Calculated properties

According to PET-OMat-S+D3(BJ) (machine-learned potential), HfZr2SnS8 (space group Cm) has a mean atomic volume of 22 Å3/atom.
At the r2SCAN+rVV10 level, PtNiSi2 (space group Pmc21) shows a mean atomic volume of 13 Å3/atom.
At the SevenNet-0 (machine-learned potential) level, AgAuCu2In8 (space group P422) shows a mean atomic volume of 22 Å3/atom.
According to PBE+D3, ordered AlP0.25As0.75 (space group Cm) has a mean atomic volume of 22 Å3/atom.
According to MACE-MPA-0 (machine-learned potential), NaLiTa2O6 (space group R3) has a mean atomic volume of 12 Å3/atom.
At the r²SCAN level, Na3CuI4 (space group P-43m) shows a mean atomic volume of 39 Å3/atom.
At the GGA-PBE level, PbSrHf2O6 (space group P4/mmm) shows a mean atomic volume of 14 Å3/atom.
At the GFN1-xTB (tight binding) level, ordered Al0.25Ga0.75P (space group P-43m) shows a mean atomic volume of 22 Å3/atom.
At the rev-vdW-DF2 level, Ti2ZrSe4Te2 (space group C2/m) shows a mean atomic volume of 25 Å3/atom.
At the GGA-PBE level, Sr2MnSnO6 (space group P-3m1) shows a mean atomic volume of 15 Å3/atom.
At the MACE-MPA-0 (machine-learned potential) level, InAlGa2As3Sb (space group Cm) shows a mean atomic volume of 26 Å3/atom.
According to DFT-LDA, 2H-TaS2 (space group P6_3/mmc) has a mean atomic volume of 18 Å3/atom. When it is measured, the volume is 19.18 Å³/atom (diffraction).
According to GGA-PBEsol, GeSiO4 (space group P-421m) has a mean atomic volume of 9 Å3/atom.
According to GGA-PBEsol, MgHg3ZnTe5 (space group Imm2) has a mean atomic volume of 33 Å3/atom.
According to SevenNet-0 (machine-learned potential), alpha-PbO2-type GeO2 (space group Pbcn) has a mean atomic volume of 10 Å3/atom. Experiment gives GeO2 (P42/mnm) a volume of 9.26 Å³/atom (diffraction).
At the r²SCAN level, Li9Bi2Sb (space group Immm) shows a mean atomic volume of 18 Å3/atom.
At the GGA-PBEsol level, MoO3 (space group P4/nmm) shows a mean atomic volume of 14 Å3/atom. When MoO3 (Pnma) is measured, the volume is 12.68 Å³/atom (293 K, diffraction).
According to PET-OMat-S+D3(BJ) (machine-learned potential), GeHf3Sn2N8 (space group Pm) has a mean atomic volume of 15 Å3/atom.
According to rev-vdW-DF2, 2H graphite (C) has a mean atomic volume of 9 Å3/atom. Experiment gives it a volume of 8.82 Å³/atom (diffraction).
At the PET-OMat-S (machine-learned potential) level, NiSi (space group Pmmn) shows a mean atomic volume of 12 Å3/atom. Measurements on NiSi (Pnma) find a volume of 12.15 Å³/atom (diffraction).
At the GGA-PBEsol level, rock-salt AlAs (space group Fm-3m) shows a mean atomic volume of 18 Å3/atom. When AlAs (F-43m) is measured, the volume is 22.67 Å³/atom (diffraction).
According to MACE-MPA-0 (machine-learned potential), In2GaAlSb4 (space group P1) has a mean atomic volume of 33 Å3/atom.
According to MACE-MPA-0 (machine-learned potential), HfCoNiSi2 (space group I-4m2) has a mean atomic volume of 14 Å3/atom.
According to GGA-PBEsol, CsCl-type HfCo (remark: not the ground state) has a mean atomic volume of 15 Å3/atom. In the lab, it shows a volume of 15.84 Å³/atom (diffraction).
At the MACE-MPA-0 (machine-learned potential) level, Fe5Ni (space group Cmmm) shows a mean atomic volume of 12 Å3/atom.
According to PBE+D3(BJ), Na3PN2O6 (space group Imm2) has a mean atomic volume of 14 Å3/atom.
At the GGA-PBE level, HfSi4C5 (space group Imm2) shows a mean atomic volume of 11 Å3/atom.
According to GGA-PBEsol, Bi3As5 (space group R3m) has a mean atomic volume of 26 Å3/atom.
At the PET-OMAD-S (machine-learned potential) level, Li2CdSnGe2 (space group R3m) shows a mean atomic volume of 21 Å3/atom.
At the PET-OMAD-S (machine-learned potential) level, orthorhombic ZnSb (space group Pbca) shows a mean atomic volume of 24 Å3/atom. When it is measured, the volume is 24.41 Å³/atom (diffraction).
At the PET-OMat-S (machine-learned potential) level, RuCoSi2 (space group P21) shows a mean atomic volume of 12 Å3/atom.
According to SevenNet-0 (machine-learned potential), wurtzite AlP (space group P6_3mc) has a mean atomic volume of 21 Å3/atom.